Sc3ZrO in Cm
functional: PBEsol
formation energy from the elements: -1.2 eV per atom

TeBrCl in #14
functional: r2SCAN+rVV10
formation energy from the elements: -0.3 eV per atom

MgGd3N in #221
functional: r2SCAN+rVV10
formation energy from the elements: -0.8 eV per atom

MgP2 in #15
functional: r2SCAN
formation energy from the elements: -0.4 eV per atom

Ga3Co4Ti in #229
functional: r2SCAN
formation energy from the elements: -0.3 eV per atom

Rh2Y in #194
functional: r2SCAN+rVV10
formation energy from the elements: -0.7 eV per atom
expt.: Rh2Y (Fd-3m): formation enthalpy = -196.2 kJ/mol, or -0.6778 eV/atom (powder, direct synthesis calorimetry at 1473 K)

PbOsSc2 in #123
functional: r2SCAN
formation energy from the elements: -0.5 eV per atom

Ca2RuGe2 in C2/m
functional: r2SCANh
formation energy from the elements: -0.6 eV per atom

Ac2O3 in #164
functional: r2SCAN
formation energy from the elements: -3.6 eV per atom

CaW2O6 in Pnma
functional: r2SCAN
formation energy from the elements: -2.5 eV per atom

Sm3SbO7 in #63
functional: PBEsol
formation energy from the elements: -3.0 eV per atom

6H-BaTcO3 in P63/mmc
functional: r2SCAN
formation energy from the elements: -2.4 eV per atom

La2Co7 in R-3m
functional: r2SCAN
formation energy from the elements: 0.1 eV per atom

Eu4Bi2O in I4/mmm
functional: r2SCAN
formation energy from the elements: -1.7 eV per atom

Ga2Ca2Se2S3 in #164
functional: HSE06
formation energy from the elements: -1.4 eV per atom

CdRbCl3 in #62
functional: r2SCAN+rVV10
formation energy from the elements: -1.8 eV per atom
expt.: formation enthalpy = -856.3 kJ/mol, or -1.775 eV per atom (by solution calorimetry)